Computed values

At the DFT-PBEsol level, ordered CuIn0.5Al0.5O2 in P-3m1, No. 164 shows a transverse sound velocity v_t of the polycrystalline aggregate of 2.858 km/s and a Debye temperature derived from elastic moduli of 421.0 K.
According to GLLB-SC, GaAlO3 in P21 (+0.75% uniaxial strain along [100]) (remark: doubtful) has a hole effective mass m_h* harmonically averaged over directions of 4.893 m_0.
According to CHGNet 0.3.0 (machine-learned potential), La2FeAlO6 in P4/mmm, No. 123 has a wavenumber of the lowest-lying optical phonon at the Brillouin zone centre (negative if imaginary) of -205.2 1/cm.
According to GFN1-xTB (tight binding), 24R-silicon carbide in R3m, No. 160 has a cell volume per atom of 11 Å3/atom. In the lab, SiC (R3m) shows a volume of 10.37 Å³/atom (24-layer polytype, diffraction).
At the DFT-PBE level, HGaO2 in Pmn21, No. 31 (lattice fixed to that of HAlO2) shows a Debye temperature derived from elastic moduli of 782.7 K.
According to DFT-PBEsol, ordered In0.25Ga0.5Al0.25As in P-4m2, No. 115 (uniaxial [100] strain of -3.6%, laterally clamped) has a CBM effective mass of 0.04 m_0.
At the rSCAN level, LiAg2BN2 in I4/mmm, No. 139 shows an average DOS within approximately ±0.2 eV of the Fermi level of 0.149 states/eV per atom.
According to PET-OMat-S (machine-learned potential), In2NAs in Pm, No. 6 has an E_f of 0.1 eV/atom.
According to r2SCAN+rVV10, LaLuAl2O6 in I-42m, No. 121 (remark: doubtful: it includes the strain energy of another functional's geometry) has an E_f of -3.6 eV/atom.
At the DFT-PBEsol level, ordered Hf0.25Zr0.75Se2 in P1, No. 1 (remark: doubtful: the gap is so narrow that the bands may be inverted) shows a CBM effective mass of 0.62 m_0.
According to PBE0@PBE, 3R-molybdenum diselenide in R3m, No. 160 (+1% biaxial strain parallel to (0001)) has a calculated minimum direct band gap of 2.490 eV. When unstrained MoSe2 (P63/mmc) is measured, the smallest direct gap is 1.47 eV (single crystal, optical absorption).
According to DFT (LDA), Ag3Cu3Sn2 in R-3m, No. 166 has an average DOS within approximately ±0.2 eV of the Fermi level of 0.246 states/eV per atom.
At the DFT-PBEsol level, carobbiite (potassium fluoride) (pressure: 5 GPa) (remark: doubtful) shows a hole effective mass m_h* harmonically averaged over directions of 2.311 m_0.
At the RPBE level, niobium phosphide (NbP) in P-6m2, No. 187 shows an average DOS within approximately ±0.2 eV of the Fermi level of 0.252 states/eV per atom.
According to DFT-PBEsol, a 2D sheet of arsenic triselenide (As2Se3) (lattice fixed to that of As2S3) has an ionization potential (IP) of 4.9 eV.
According to GFN1-xTB (tight binding), CuPt-ordered InGaP2 in R3m (+1.5% uniaxial strain along [0001]) has an elastic strain energy of 1.894 meV/atom and a uniaxial stress (tension positive) of 1.680 GPa.